{"compound": "Mn3PtNi8", "space_group": "P4/mmm, #123", "system": "under biaxial strain of +3.6% in the (001) plane", "method": "PET-OMat-S (machine-learned potential)", "cell volume per atom [A^3/atom]": 12}
{"compound": "LuAl2GaO6", "space_group": "R3, #146", "method": "DFT-LDA", "remark": "doubtful: it includes the strain energy of another functional's geometry", "formation energy per atom [eV/atom]": -3.2}
{"compound": "Ga3P2As", "space_group": "P-3m1, #164", "system": "lattice fixed to that of In3P2As", "method": "r²SCAN", "DOS near E_F (about ±0.2 eV) [states/eV per atom]": 0.528}
{"compound": "cubic Ba2BiTaO6", "space_group": "Fm-3m, #225", "system": "under biaxial strain of +1.6% in the (001) plane", "method": "GGA-PBE", "D_calc [g cm⁻³]": 7.548, "mean NN distance [Å]": 2.255, "distance from tantalum to the closest atom in its first coordination shell [Å]": 1.992, "longest Ta bond length in the first coordination shell [Å]": 2.023, "out-of-plane strain normal to (001) [%]": -0.797}
{"compound": "ZrSnHf2Si2O12", "space_group": "C2", "system": "-3% uniaxial strain along [010]", "method": "DFT-LDA", "lattice constant a [Å]": 11.38, "unit-cell parameter b [Å]": 12.26, "unit-cell parameter c [Å]": 6.004, "D_calc [g cm⁻³]": 3.792, "mean NN distance [Å]": 1.752, "distance from tin to the closest atom in its first coordination shell [Å]": 1.915}
{"compound": "GeSc2Se2Te2", "system": "two-dimensional (2D) nanosheet", "method": "r²SCAN", "remark": "doubtful: it includes the strain energy of another functional's geometry", "formation energy per atom [eV/atom]": -1.2}
{"compound": "BiTeCl", "system": "sheet, +1.6% uniaxial strain along a shortest lattice vector", "method": "PBE+D3", "remark": "without LO-TO splitting", "maximum zone-center phonon frequency (no LO-TO splitting) [1/cm]": 186}
{"compound": "Zr2TaNbN4", "space_group": "P-6m2, #187", "system": "under biaxial strain of -0.75% in the (11-20) plane", "method": "PET-OMat-S (machine-learned potential)", "cell volume per atom [A^3/atom]": 11}
{"compound": "ordered AlAs0.5Sb0.5", "space_group": "Pmm2, #25", "method": "r²SCAN", "D_calc [g cm⁻³]": 3.996, "mean NN distance [Å]": 2.546, "lattice constant a [Å]": 4.195, "unit-cell parameter b [Å]": 4.195, "unit-cell parameter c [Å]": 17.75, "⟨d_NN⟩ (Al site, 4-fold coordination) [Å]": 2.569}
{"compound": "ZrPdGe2Si2", "space_group": "C2, #5", "method": "r2SCAN+rVV10", "formation energy per atom [eV/atom]": -0.2}
{"compound": "BaAgAs", "space_group": "P6_3/mmc, #194", "method": "r²SCAN", "theoretical band gap [eV]": 0.3}
{"compound": "ordered Si0.5Ge0.5", "space_group": "P-3m1, #164", "system": "(11-20) biaxial strain, ε_∥ = +2.4%, ε_⊥ = 0", "method": "PET-OMat-S (machine-learned potential)", "strain energy per atom [meV per atom]": 13.73, "mean in-plane normal stress in the tension-positive convention [GPa]": 3.926}
{"compound": "chromium trioxide", "space_group": "Ama2, #40", "method": "PBE+rVV10L", "theoretical minimum direct energy gap [eV]": 2.049, "lab value": "band gap = 2.0 eV"}
{"compound": "NaCrNbS4", "space_group": "P2/m, #10", "method": "GGA-PBE", "D_calc [g cm⁻³]": 3.413, "mean NN distance [Å]": 2.481, "lattice constant a [Å]": 5.845, "unit-cell parameter b [Å]": 3.455, "unit-cell parameter c [Å]": 7.383, "angle between the a and c axes of the conventional cell [°]": 104.9}
{"compound": "La2RuAlO6", "space_group": "Fm-3m, #225", "method": "DFT-LDA", "remark": "doubtful: it includes the strain energy of another functional's geometry", "formation energy per atom [eV/atom]": -3.0}
{"compound": "HfZrSi2O8", "space_group": "I-4m2, #119", "method": "GGA-PBE", "formation energy per atom [eV/atom]": -3.1}
{"compound": "ZrSi2O6", "space_group": "C222", "system": "-4.5% biaxial strain in the (100) plane, other dimensions held", "method": "GGA-PBEsol", "remark": "doubtful", "reciprocal of the direction-averaged inverse hole effective mass [mₑ]": 1.701}
{"compound": "silver chromium diselenide", "space_group": "R3m, #160", "system": "ferromagnetic (10-10) sheets with alternating magnetization", "method": "HSE03", "total magnetic moment per atom [Bohr magnetons per atom]": 0.0, "lab value": "AgCrSe2 (hexagonal delafossite-type, polar R3m): saturation moment per atom = 0.7 μB (single crystal, in a saturating field, pulsed-field magnetization)"}
{"compound": "Ce2BiO2", "space_group": "I4/mmm", "system": "+3% biaxial strain in the (100) plane, other dimensions held", "method": "GGA-PBEsol", "spin polarisation near the Fermi level [%]": 87.59, "largest on-site spin moment [Bohr magnetons]": 0.632, "strain energy per atom [meV per atom]": 15.77, "mean in-plane normal stress in the tension-positive convention [GPa]": 4.049}
{"compound": "Y2CuO4", "space_group": "I4/mmm, #139", "system": "P = 4 GPa", "method": "PET-OMat-S (machine-learned potential)", "cell volume per atom [A^3/atom]": 12}
{"compound": "YAgS2O8", "space_group": "Amm2", "system": "at 10 GPa", "method": "GGA-PBEsol", "theoretical band gap [eV]": 2.9}
{"compound": "Cs4HfSnCl12", "space_group": "R-3m, #166", "system": "under biaxial strain of +1.5% in the (10-10) plane", "method": "GGA-PBEsol", "out-of-plane strain normal to (10-10) [%]": -0.968}
{"compound": "bismuth-IV", "system": "under biaxial strain of +1% in the (100) plane", "method": "PET-OMAD-S (machine-learned potential)", "cell volume per atom [A^3/atom]": 31, "lab value": "unstrained Bi (R-3m): volume = 35.07 Å³/atom (78 K, diffraction)"}
{"compound": "NbSn3S8", "space_group": "Cmmm, #65", "system": "P = 1.5 GPa", "method": "GGA-PBEsol", "DOS near E_F (about ±0.4 eV) [states/eV per atom]": 0.420}